First-principles data

Within MACE-MPA-0 (machine-learned potential), CrRh (space group Pmma) is found to have an enthalpy of formation of -0.09 eV/atom.
Ni4AgSn2Sb (space group I4/mmm) was studied in PBEsol+DMFT, where its largest persistent d-electron local moment in the paramagnet equals 0.063 μ_B, its max. instantaneous d moment equals 0.942 μ_B and its quasiparticle mass enhancement equals 1.236.
TiPd5Si (space group P4/mmm) was studied in HSE06, where its lowest zone-center optical phonon frequency (negative if imaginary) equals 101.6 cm-1.
InAl3P3As (space group P3m1) (on the lattice of GaAl3P3As) was studied in r²SCAN+D3(BJ), where its calculated energy band gap equals 1.67 eV.
CoNi4Au3 (space group Cmmm) was studied in HSE06 (remark: doubtful: the cell isn't fully relaxed), where its density of states N(E) averaged over approximately EF ± 0.2 eV equals 0.290 states/eV per atom, its spin polarization near the Fermi level equals -23.70 % and its maximum site-projected spin moment equals 2.015 μ_B.
AgAuCdSiSe4 (space group I-4) was studied in HSE06, where its calculated smallest valence-to-conduction band gap at the same k-point equals 0.988 eV.
Ti2Co (space group I4/mmm) (under uniaxial strain of +2.4% in the [110] direction, other dimensions fixed) was studied in HSE03, where its density of states N(E) averaged over approximately EF ± 0.2 eV equals 0.622 states/eV per atom, its spin polarization near the Fermi level equals 15.39 %, its maximum site-projected spin moment equals 1.698 μ_B, its strain energy equals 6.276 meV per atom and its applied uniaxial stress (σ > 0 for tension) equals 5.397 GPa.
Within PBEsol, RuCo2NiAl2 (space group P3m1) is found to have a density of states N(E) averaged over approximately EF ± 0.2 eV of 0.841 states/eV per atom, a spin polarization near the Fermi level of 5.68 % and a maximum site-projected spin moment of 0.732 μ_B.
Within SevenNet-l3i5 (machine-learned potential), B5NPSb3 (space group Cm) (remark: without LO-TO splitting) is found to have a highest optical phonon frequency at Γ of 1022 cm-1.
WFeIr2 (space group P4/mmm) (in the NbFeIr2 lattice) was studied in MACE-MPA-0 (machine-learned potential), where its G_VRH equals 168.5 GPa, its polycrystalline Young's modulus (Hill) equals 411.4 GPa, its elastic stiffness constant C11 equals 433.8 GPa, its elastic stiffness constant C12 equals 140.6 GPa, its elastic stiffness constant C13 equals 156.2 GPa and its elastic stiffness constant C33 equals 438.4 GPa.
As measured, LaCuO3 (P4/mmm) has a volume of 11.59 Å³/atom (diffraction). Within HSE06, LaCuO3 (space group Pm-3m) is found to have a cell volume per atom of 11.3 A^3/atom.
Within SOGGA11, Pb8S5SeTe2 (space group P2/m) is found to have a cell volume per atom of 28.0 A^3/atom.
As measured, SiO2 (amorphous, fused silica) has a band gap of 9.0 eV (298 K). Within MS-B86bl, orthorhombic tridymite (SiO2) (space group C2221) is found to have a calculated energy band gap of 6.24 eV.
C4H20B4Cl2N2O6 (space group P-1) (+2.4% axial strain in the [010] direction) was studied in evGW0@r²SCAN, where its calculated smallest valence-to-conduction band gap at the same k-point equals 7.522 eV.
Within optB88-vdW, Ag5Li3 (space group P4/mmm) (under 6 GPa) is found to have a density of states N(E) averaged over approximately EF ± 0.2 eV of 0.331 states/eV per atom.
Within r2SCAN, Ir4AgCu (space group Amm2) (+2.4% axial strain in the [010] direction) is found to have a lattice parameter a of 4.454 Å, a lattice parameter b of 8.239 Å, a lattice constant c of 4.729 Å, a crystallographic density Dx of 17.99 g cm⁻³, an avg. NN distance rNN of 2.646 Å and a minimum first-shell coordination distance d_min of Ag of 2.691 Å.
HfTiAs (space group P-62m) was studied in PET-OMAD-S (machine-learned potential), where its G_VRH equals 66.24 GPa, its polycrystalline Young's modulus (Hill) equals 168.9 GPa, its elastic stiffness constant C11 equals 209.2 GPa, its elastic stiffness constant C12 equals 69.51 GPa, its elastic stiffness constant C13 equals 97.80 GPa and its elastic stiffness constant C33 equals 178.1 GPa.
KNi2Te2 (space group I4/mmm) was studied in PBEsol, where its lowest zone-center optical phonon frequency (negative if imaginary) equals 35.97 cm-1.
Within PBEsol+U+SOC, RbPrS2 (space group R-3m) is found to have a maximum site-projected spin moment of 1.868 μ_B and a max. abs. orbital moment on a single atom of 1.126 μ_B.
Ca4Ag3Ge (space group R-3m) (under 3 GPa) was studied in PBEsol, where its cell volume per atom equals 22.4 A^3/atom.
Within r²SCAN+D3(BJ), C14H24Ge2 (space group C2/m) is found to have a cell volume per atom of 9.8 A^3/atom.
PdSn3P4 (space group Pc) was studied in HSE06, where its density of states N(E) averaged over approximately EF ± 0.4 eV equals 0.182 states/eV per atom.
Ag2Cu2O3 (space group I41/amd) (under 6 GPa) was studied in r2SCAN, where its spin polarization near the Fermi level equals 10.24 %.
W6PtRh (space group P4/mmm) (-1% axial strain in the [001] direction) was studied in MS0, where its density of states N(E) averaged over approximately EF ± 0.2 eV equals 0.852 states/eV per atom.
CsHgN3O6 (space group R3) was studied in MACE-MPA-0 (machine-learned potential), where its lowest zone-center optical phonon frequency (negative if imaginary) equals 30.23 cm-1.
Zr2CrTi2Mn (space group Cmcm) was studied in r2SCAN, where its cell volume per atom equals 16.7 A^3/atom.
Within r2SCAN, KTaO2 (space group P63/mmc) is found to have an enthalpy of formation of -2.31 eV/atom.
Within PBEsol, Co3IrGe4 (space group C2/m) is found to have a cell volume per atom of 13.6 A^3/atom.
Within r²SCAN+SOC, VBiO3 (space group Pm-3m) (remark: not the ground state) is found to have a calculated energy band gap of 0.00 eV.
ZnCdP8 (space group P-1) was studied in PBEsol, where its enthalpy of formation equals -0.09 eV/atom.
La4SbSe2S (space group Fmmm) was studied in vdW-DF-cx, where its calculated energy band gap equals 0.00 eV.
Mo4Co4SiGe3 (space group P-43m) was studied in LDA, where its net spin moment equals 0.24 μB/atom.